First-principles data

crystal	space group	case	observed	theory	remark	result
yttrium monoaluminate (YAlO₃)	I4/mcm	-	-	MS2	doubtful	hole mass (harmonic mean over directions) 1.998 m_e
NbPS	Immm	+0.5% uniaxial strain along [100]	-	PBEsol	-	density of states within about 0.2 eV of the Fermi level 0.593 states/eV per atom; energy relative to the unstrained cell 0.141 meV/atom; uniaxial stress, positive in tension 0.742 GPa
InSb	P63/mmc	-	InSb (F-43m): volume = 34.12 Å³/atom (diffraction)	r2SCAN	-	volume 29 Å³ per atom
SiGe	P3m1	[0001] axis strained uniaxially by +2%	-	GW (G0W0@PBE)	-	calculated smallest direct gap 1.477 eV
Ca2NbSnO6	I4/m	at 2.5 GPa	-	r2SCAN	-	density of states within about 0.2 eV of the Fermi level 0.687 states/eV per atom
silver monofluoride (AgF)	Fm3̄m	keeping the NaF lattice	-	PBEsol	doubtful	density of states within about 0.2 eV of the Fermi level 0.264 states/eV per atom
GaB2As2Sb	P3m1	-	-	PBE	-	formation energy 0.2 eV per atom
HfWSe₅	I4mm	-	-	PET-OMat-S (machine-learned potential)	-	volume 41 Å³ per atom